Formula, Space group, System, observed, Theory, Remark, Result
H2CdF4, "C2/m, monoclinic", -, -, HSE06+D3(BJ), doubtful: it includes the strain energy of another functional's geometry, enthalpy of formation -1.9 eV atom⁻¹
Pb3SrTa2Se9, P-3m1, -, -, M06-2X, -, calculated bandgap energy 3.2 eV
RbNiO6I, "P312, trigonal", at a pressure of 1.5 GPa, -, DD-RSH-CAM, -, calculated bandgap energy 4.7 eV
VCrGaC, P63mc, -, -, DFT-r2SCAN, -, DOS within ~0.4 eV of E_F 0.699 states/eV per atom
Co3PtGe4, C2/m, on the lattice of Co3NiGe4, -, DFT-HSE06, -, DOS within ~0.2 eV of E_F 0.229 states/eV per atom
Mo3Ru3Ga2, R3m, +2% biaxial strain in the (0001) plane, -, DFT-PBEsol, -, average volume per atom 15 Å³/atom
NiAu3, "I4/mmm, tetragonal", -, -, PBEsol+SOC, -, Fermi velocity averaged over the Fermi surface 5.233 10⁵ m/s
BaScB2O6, "R-3, rhombohedral", -, -, DFT-r2SCAN, -, enthalpy of formation -3.0 eV atom⁻¹
ZrCoGe, "Pnma, orthorhombic", -0.5% (001) biaxial strain, -, DFT-r2SCAN, -, average volume per atom 15 Å³/atom
Ti6O, "P-31c, trigonal", -2% (0001) biaxial strain, -, DFT-PBEsol, -, DOS within ~0.4 eV of E_F 0.812 states/eV per atom; total energy per atom referenced to zero strain 11.16 meV per atom; average in-plane stress (tensile positive) -6.072 GPa
ScOF, "Pmmn, orthorhombic", -, ScOF (P21/c): volume = 11.46 Å³/atom (diffraction), rev-vdW-DF2, -, average volume per atom 12 Å³/atom
Ag4SrCS, "P-6m2, hexagonal", -, -, PBEsol+D3(BJ)+SOC, -, DOS within ~0.2 eV of E_F 0.269 states/eV per atom
Cs2Se5, C2/m, -, -, DFT-PBEsol, -, Voigt–Reuss–Hill shear modulus 8.25 GPa; E_Hill 21.04 GPa; ν_VRH 0.275; polycrystalline longitudinal sound velocity 2.352 km s⁻¹; polycrystalline shear wave velocity 1.310 km s⁻¹
Hf4Mo, "Fmmm, orthorhombic", -, -, DFT-r2SCAN, -, enthalpy of formation 0.1 eV atom⁻¹
K2GeI4, "I4/mmm, tetragonal", -, -, DFT-PBEsol, -, B_0 15 GPa
monoclinic BaBiO3, C2/m, -3% uniaxial strain along [001], -, DFT-r2SCAN, -, total energy per atom referenced to zero strain 7.386 meV per atom; tension-positive uniaxial stress -4.666 GPa
NiCu4, "P42/m, tetragonal", at a pressure of 8 GPa, -, MACE-MPA-0 (machine-learned potential), -, average volume per atom 11 Å³/atom
InGa3AsP3, Amm2, -, -, DFT-r2SCAN, -, Voigt–Reuss–Hill shear modulus 46.89 GPa; E_Hill 117.0 GPa; ν_VRH 0.248; H_V (empirical estimate) 7.080 GPa; polycrystalline longitudinal sound velocity 5.517 km s⁻¹
NaTaI6, "C2/m, monoclinic", +2% (010) biaxial strain, -, r2SCAN+D3(BJ), -, total energy per atom referenced to zero strain 2.863 meV per atom; average in-plane stress (tensile positive) 0.555 GPa
CuAl2-type FeGe2, -, shear strain of +3% between the [110] and [001] directions, "unstrained FeGe2 (I4/mcm): ordered moment = 1 μB (for Fe, 4.2 K, approximate)", DFT-PBEsol, -, DOS within ~0.2 eV of E_F 0.484 states/eV per atom; spin polarization around the Fermi energy -25.76 %; maximum spin magnetic moment on a single atom 1.171 μ_B; total energy per atom referenced to zero strain 2.397 meV per atom; τ 1.878 GPa
MgZr4N5, "I4/m, tetragonal", -, -, DFT-r2SCAN, -, DOS within ~0.2 eV of E_F 0.216 states/eV per atom
gamma-Mg2GeO4, -, at a pressure of 2.5 GPa, "Mg2GeO4 (spinel, Fd-3m): optical gap = 5.1 eV (film, spectroscopic ellipsometry)", DD-RSH-CAM, -, calculated E_g^dir 7.360 eV
Co3Al4, "I4/mmm, tetragonal", -, -, MEAM (force field), doubtful: it relaxed to a cell whose proportions differ from the given one's by over 8%, average volume per atom 13 Å³/atom
Cu2P2O7, "P21/c, monoclinic", -, Cu2P2O7 (C2/m): volume = 10.91 Å³/atom (diffraction), SevenNet-0 (machine-learned potential), -, average volume per atom 11 Å³/atom
Sn4SSe2Te, "I-4m2, tetragonal", in the unit cell of Pb4SSe2Te, -, WC, -, calculated bandgap energy 0.0 eV
Ag4ZrTe4, "I-42m, tetragonal", -, -, DFT-PBEsol, -, enthalpy of formation -0.3 eV atom⁻¹
LiLaS2, "R-3m, rhombohedral", -, -, WC, -, average volume per atom 22 Å³/atom
LuV2O6, "C2/m, monoclinic", -, -, SevenNet-0 (machine-learned potential), doubtful: it relaxed to a cell whose proportions differ from the given one's by over 8%, Voigt–Reuss–Hill shear modulus 30.82 GPa; E_Hill 84.19 GPa; ν_VRH 0.366; polycrystalline longitudinal sound velocity 5.645 km s⁻¹; polycrystalline shear wave velocity 2.597 km s⁻¹; Debye temperature from elastic constants 352.8 K
AgCuSe, "P63/mmc, hexagonal", -, -, DFT (LDA), -, DOS within ~0.2 eV of E_F 0.040 states/eV per atom
CH3Cl3Sn, "Pnma, orthorhombic", at a pressure of 4 GPa, -, rVV10, doubtful, hole eff. mass (directional harmonic avg.) 1.252 m_e
Zr2SnSSe5, "Cm, monoclinic", -, -, r2SCANh, -, calculated E_g^dir 1.088 eV
CsTlF2, "Amm2, orthorhombic", -, -, DFT-r2SCAN, -, electron band mass 0.51 m_e